Simulation summary

r2SCAN+D3(BJ) gives an Y substitutional on Ca (Y_{Ca}) in PbFCl-type calcium hydride chloride (1 out of 8) a net spin moment of the cell of 1 μB and a largest spin moment on one atom of 0.186 μB.
SCAN+rVV10 predicts that the SnInAu (110) surface in No. 216 (11.7 Å slab) (remark: doubtful: it includes the strain energy of another functional's geometry) has a surface energy of 0.71 J/m².
DFT (LDA) predicts that cubic diamond (carbon) has a calculated band gap of 4.16 eV. As measured, it has a band gap of 5.47 eV (diamond, 300 K).
DFT (r2SCAN) predicts that ScSe2 in No. 2 has a mean electron mass of 0.51 electron masses.
DFT (r2SCAN) gives an As substitutional on Ge (As_{Ge}) (6-fold site) in Al6Ge5 in No. 167 (1 out of 30) a substitution energy of 0.11 eV.
DFT (r2SCAN) predicts that LaO3 in No. 63 has a calculated band gap of 0.00 eV.
HISS predicts that Zr4Ag in I4/mmm has a density of states within about 0.2 eV of the Fermi level of 0.692 states/eV per atom.
DFT (PBEsol) predicts that a Cd substitutional on Cr (Cd_{Cr}) (8-fold site) in VCr4Te8 in No. 164 (1 out of 8) has a density of states within about 0.4 eV of the Fermi level of 0.560 states/eV per atom, a spin polarisation near the Fermi level of 60.34 %, a net spin moment of the cell of 23.05 μB and a largest spin moment on one atom of 2.933 μB.
PBE0 predicts that copper selenophosphate (Cu3PSe4) in No. 31 has a calculated widest gap near the Fermi level of 1.972 eV and a calculated gap between filled and empty levels of 1.972 eV. Measurements on it find a band gap of 1.35 eV (optical band gap).
optB86b-vdW predicts that the (11-20) surface of CsNaPH in P3m1 (15.2 Å film) has a calculated band gap of 0.78 eV.
DFT (LDA) predicts that a (010) film of scandium aluminate (ScAlO3) (~8 Å thick, indexed on the ordered crystal's axes, outermost Sc replaced by In) has an ionization potential of 5.93 eV.
DFT (r2SCAN) predicts that CoCaSi in No. 129 has a lattice constant a of 3.864 Å, a lattice constant c of 7.682 Å, a density of 3.679 g/cm³, a mean distance to the nearest neighbour of 2.504 Å and a shortest distance between two atoms of 2.257 Å. When it is measured, a = 3.977, c = 7.089 Å (X-ray diffraction).